GW (G₀W₀@r2SCAN) run on B4PAs2Sb (R3m), neutral As vacancy (V_As) (site 1 of 2), 32 atoms per supercell (remark: doubtful: the cell, or its vacuum, may be too small for this result) finished: calculated widest gap in the density of states around E_F = 1.254 eV, calculated energy of the lowest unoccupied state relative to the highest occupied state = 1.254 eV
HSE06 run on Mn2Cl2BrI (Cm) finished: calculated widest gap in the density of states around E_F = 3.342 eV, calculated energy of the lowest unoccupied state relative to the highest occupied state = 3.342 eV, maximum local spin moment = 4.627 μ_B
HSE06 run on ordered In0.6Ga0.4As (C2), As-site Sn (Sn_As) (site 2 of 3), 1/15 substitution finished: calculated widest gap in the density of states around E_F = 0.382 eV, calculated energy of the lowest unoccupied state relative to the highest occupied state = 0.000 eV
GW (G₀W₀@r2SCAN) run on wurtzite CdSe (P63mc), Cd-site Ca (Ca_Cd), 1/18 substitution finished: calculated widest gap in the density of states around E_F = 1.491 eV, calculated energy of the lowest unoccupied state relative to the highest occupied state = 1.491 eV [experimental value: undoped CdSe (hexagonal, P63mc): band gap = 1.8 eV]
LDA run on α-cristobalite SiO2 (P41212) finished: calculated widest gap in the density of states around E_F = 5.835 eV, calculated energy of the lowest unoccupied state relative to the highest occupied state = 5.835 eV [experimental value: SiO2 (amorphous, fused silica): band gap = 8.7 eV]
HSE06 run on In3Ga2Al3As8 (Cm), Zn substituting for Ga (site 1 of 2), 1 in 6 finished: calculated widest gap in the density of states around E_F = 1.113 eV, calculated energy of the lowest unoccupied state relative to the highest occupied state = 0.000 eV
HSE06 run on MgHg3SeTe3 (R3m), Te-site As (As_Te) (next to 1 Hg and 3 Mg), 1/12 substitution finished: calculated widest gap in the density of states around E_F = 0.222 eV, calculated energy of the lowest unoccupied state relative to the highest occupied state = 0.000 eV
DSH run on KNa2SbCl6 (R3) finished: calculated widest gap in the density of states around E_F = 6.038 eV, calculated energy of the lowest unoccupied state relative to the highest occupied state = 6.038 eV
DD-r2SCANH run on AgAlTe2 (silver aluminum telluride) (I-42d) finished: calculated widest gap in the density of states around E_F = 2.370 eV, calculated energy of the lowest unoccupied state relative to the highest occupied state = 2.370 eV [experimental value: band gap = 2.27 eV (chalcopyrite, 300 K)]
PBEsol run on In2Ga5P2As5 (P1) finished: calculated widest gap in the density of states around E_F = 0.389 eV, calculated energy of the lowest unoccupied state relative to the highest occupied state = 0.389 eV
PBEsol run on pyrite PtN2, Pt-site Rh (Rh_Pt), 1/16 substitution finished: calculated widest gap in the density of states around E_F = 1.314 eV, calculated energy of the lowest unoccupied state relative to the highest occupied state = 0.000 eV
HSE06 run on Y2Ni2O7 (yttrium nickel oxide) (Fd-3m), O-site P (P_O) (next to 2 Ni), 1/28 substitution finished: calculated widest gap in the density of states around E_F = 1.014 eV, calculated energy of the lowest unoccupied state relative to the highest occupied state = 1.014 eV, total spin moment per cell = 5 μ_B, maximum local spin moment = 0.997 μ_B
r2SCAN+rVV10 run on hexagonal HgO, Hg-site Ir (Ir_Hg), 8.33% Ir substitution finished: calculated widest gap in the density of states around E_F = 0.299 eV, calculated energy of the lowest unoccupied state relative to the highest occupied state = 0.000 eV [experimental value: undoped HgO (Pnma): band gap = 2.15 eV (300 K)]
HSE06 run on Na2ScSbTe4 (P2/m) finished: calculated widest gap in the density of states around E_F = 1.428 eV, calculated energy of the lowest unoccupied state relative to the highest occupied state = 1.428 eV
TASK run on ordered PbS0.5Se0.5 (Pm) finished: calculated widest gap in the density of states around E_F = 1.259 eV, calculated energy of the lowest unoccupied state relative to the highest occupied state = 1.259 eV [experimental value: PbS0.5Se0.5 (alloy, Fm-3m): band gap = 0.33 eV (300 K)]
HSE06 run on Li2CoGeS4 (Pc), S-site P (P_S) (site 1 of 4), 1/16 substitution finished: calculated widest gap in the density of states around E_F = 1.476 eV, calculated energy of the lowest unoccupied state relative to the highest occupied state = 1.476 eV, total spin moment per cell = 13 μ_B, maximum local spin moment = 2.587 μ_B